DFT results

Q: What does PET-MAD-S 1.6 (machine-learned potential) give for cubic In (space group Pm-3n)?
A: The V/N is 26.8 Å³ per atom.
In experiments on In (I4/mmm), the volume is 25.49 Å³/atom (diffraction).

Task: estimate the r2SCAN result for rhombohedral ReB3 (space group R-3m) (+3% biaxial strain in the (0001) plane, other dimensions held).
Answer: calculated bandgap 0.00 eV

Q: What does r2SCAN give for tetragonal AlCuCoRu (space group P4mm)?
A: The V/N is 12.3 Å³ per atom.

Task: estimate the LDA result for β-PbO2 (+1% biaxial strain in the (110) plane).
Answer: V/N 14.0 Å³ per atom
Experimentally, unstrained PbO2 (P42/mnm) has a volume of 13.88 Å³/atom (diffraction).

Q: What does HSE06 give for rhombohedral HgCsN3O6 (space group R3) (-4.5% biaxial strain in the (0001) plane)?
A: The V/N is 15.2 Å³ per atom.

Task: estimate the r2SCAN result for monoclinic AlLaCaS4 (space group P2_1/m).
Answer: average nearest-neighbor distance at the 8-coordinate Ca site 3.093 angstrom

Q: What does PBEsol give for Ag4Cl2IBr (space group Ama2)?
A: The formation energy per atom is -0.37 eV per atom.

Q: What does r2SCAN give for L21 Fe2MnSi (+1% biaxial strain in the (001) plane)?
A: The calculated bandgap is 0.00 eV.

Task: estimate the PBEsol result for HfTi2Zn3 (space group P4/mmm).
Answer: lowest zone-centre optic mode frequency (negative when imaginary) 100.2 cm-1

Task: estimate the r2SCAN result for monoclinic Co2Na2TeO6 (remark: doubtful: the cells may differ in a second way, such as a distortion that only some of them made, so their differences needn't come from the stated change).
Answer: density 5.002 g/cm³, unit cell dimension a 5.486 angstrom, b 8.645 angstrom and lattice parameter c 5.720 angstrom
In the lab, it shows a = 5.332, b = 9.208, c = 5.807 Å (295 K, powder X-ray Rietveld refinement, on the paper's own axes).

Q: What does PET-OMat-S (machine-learned potential) give for rhombohedral PuB2C (space group R-3m) (+3% biaxial strain in the (10-10) plane)?
A: The strain-induced change in total energy is 20.03 meV atom⁻¹ and the average in-plane normal stress (+ tensile, − compressive) is 8.918 GPa.

Q: What does HSE06 give for triclinic FeCuBr2I2 (space group P1) (+1% biaxial strain in the (010) plane) (remark: doubtful)?
A: The me* is 7.55 m0.

Q: What does r2SCAN give for tetragonal Ga5Cu3Ru (space group I-4m2) (at 5 GPa)?
A: The V/N is 14.9 Å³ per atom.

Q: What does PBEsol give for tetragonal ScCaSb2 (space group I4/mmm) (+2.4% biaxial strain in the (001) plane)?
A: The V/N is 27.9 Å³ per atom.

Q: What does PET-MAD-S 1.6 (machine-learned potential) give for GeTa2C2Sn (space group I-4m2) (remark: doubtful: it relaxed to a cell whose proportions differ from the given one's by over 8%)?
A: The formation energy per atom is 0.53 eV per atom.

Task: estimate the LDA+SOC result for scheelite LuLiF4 (started as I41/a).
Answer: calculated min. direct gap 6.564 eV
Experimentally, LuLiF4 (I41/a) has a band gap of 10.4 eV (scheelite, single crystal).

Task: estimate the vdW-DF-C09 result for Pb2GeO4 (space group I4/mmm).
Answer: formation energy per atom -1.42 eV per atom

Q: What does r2SCAN give for orthorhombic ordered Cd0.75Hg0.25Te (space group Fmm2) (+1.5% uniaxial strain along [110])?
A: The calculated bandgap is 0.66 eV.
In the lab, Cd0.75Hg0.25Te (alloy, F-43m) shows an optical gap of 1.03 eV (film, electrodeposited, annealed at 300 C, optical absorption).

Task: estimate the MS-B86bl result for hexagonal Sn2Hf6As (space group P-62m) (remark: doubtful: it includes the strain energy of another functional's geometry).
Answer: formation energy per atom -0.57 eV per atom

Task: estimate the HSE06 result for cubic ordered W0.0625Mo0.9375 (space group Pm-3m).
Answer: density of electronic states g(E) within roughly 0.4 eV on either side of the Fermi level 0.478 states/eV per atom

Q: What does HSEsol give for rhombohedral CrRbSe2 (space group R-3m) (spins up-up-down-down)?
A: The calculated bandgap is 1.94 eV.

Task: estimate the M06-SX result for monoclinic InAlB8P6Sb4 (space group Pm) (-1% uniaxial strain along [010]).
Answer: calculated min. direct gap 0.803 eV

Q: What does LDA give for orthorhombic TaCuLi2Se2S2 (space group Fmm2) (remark: doubtful)?
A: The orientationally averaged effective hole mass (harmonic average) is 1.374 m0.

Q: What does PET-MAD-S 1.6 (machine-learned potential) give for orthorhombic W2ZrC2 (space group Immm)?
A: The formation energy per atom is -0.34 eV per atom.